Calculated properties

(11-20) potassium bismuth sulfide surface (R-3m, rhombohedral), film 4.2 angstroms in thickness; HSE06@PBE; calculated smallest direct gap 3.155 eV [experiment: bulk KBiS2 (alloy, Fm-3m): band gap = 1.23 eV (diffuse reflectance)]
zincblende boron phosphide; HSE06@PBE; calculated smallest direct gap 4.296 eV [experiment: BP (F-43m): smallest direct gap = 4.25 eV (film, photo- and electroreflectance)]
(110) zincblende aluminum nitride surface, film 9.3 angstroms in thickness; r2SCAN; calculated smallest direct gap 3.462 eV [experiment: AlN (F-43m): smallest direct gap = 5.93 eV (film, spectroscopic ellipsometry)]
(100) Cs₂Se₃ surface (Cmc2₁, orthorhombic), film 4.1 angstroms in thickness; PW91; calculated smallest direct gap 1.486 eV
(110) thortveitite-type indium disilicate surface, film 10.3 angstroms in thickness; HSE06@PBE; calculated smallest direct gap 4.578 eV
Ge₂PBr (Pmn2₁, orthorhombic), sheet, 1 monolayer; rev-vdW-DF2; calculated smallest direct gap 1.216 eV
(110) cubic cadmium telluride surface (F-43m, cubic), film 4.6 angstroms in thickness; PBEsol+D3; calculated smallest direct gap 2.194 eV [experiment: bulk CdTe (F-43m): band gap = 1.56 eV (0 K)]
(110) cubic boron nitride surface, film 6.4 angstroms in thickness; PBE; calculated smallest direct gap 2.560 eV [experiment: BN (hexagonal (layered), P63/mmc): smallest direct gap = 6.42 eV (film, 300 K, photocurrent excitation spectroscopy)]
(010) lanthanum tantalate surface (P2/c, monoclinic), film 11.3 angstroms in thickness; r2SCAN; calculated smallest direct gap 4.468 eV
(010) GeSi₂N₄ surface (P2₁/m, monoclinic), film 7.4 angstroms in thickness; SCAN; calculated smallest direct gap 1.223 eV
ScHO2 (Cmc21), sheet, 2 layers; rev-vdW-DF2 (remark: doubtful); calculated smallest direct gap 3.933 eV
ordered In₀.₂₅Ga₀.₇₅Se (P2₁/m, monoclinic); HSE06@PBE; calculated smallest direct gap 1.467 eV
β-PtI2 (P21/c), (010) surface, 12.8 Å film; PBEsol; calculated smallest direct gap 0.553 eV
(11-20) AlGa₂PAs₂ surface (P3m1, trigonal), film 5.9 angstroms in thickness; HSE06@PBE; calculated smallest direct gap 1.168 eV
(001) ytterbium telluride surface (Fm-3m, cubic), film 12.5 angstroms in thickness; HSE03 (remark: 4f levels left out); calculated smallest direct gap 2.103 eV
ordered BiBr₀.₅I₂.₅ (Cm, monoclinic), sheet, 4-layer-thick film; PBEsol+D3(BJ); calculated smallest direct gap 2.113 eV
antimony telluride (R-3m, rhombohedral), sheet, 1 monolayer; HSE06; calculated smallest direct gap 1.113 eV
(11-20) AlInPAs surface (R3m, rhombohedral), film 8.1 angstroms in thickness; PBE; calculated smallest direct gap 1.583 eV
CdHgSSe (P3m1), (11-20) surface, 4.2 Å film; LDA; calculated smallest direct gap 2.033 eV
(100) AlInO₃ surface (C2/m, monoclinic), film 12.8 angstroms in thickness; LDA; calculated smallest direct gap 2.271 eV
(11-20) ordered Cd₀.₇₅Zn₀.₂₅Se surface (P3m1, trigonal), film 8.4 angstroms in thickness; PBEsol; calculated smallest direct gap 1.638 eV
(11-20) SnGeSeTe surface (R3m, rhombohedral), film 8.4 angstroms in thickness; HSE06@PBE; calculated smallest direct gap 1.098 eV
LaYO3 (P-3m1), (11-20) surface, 5.6 Å film; r²SCAN+D3(BJ)-ATM; calculated smallest direct gap 2.994 eV
YAlO3 (R-3c), (11-20) surface, 10.5 Å film; HSEsol; calculated smallest direct gap 5.660 eV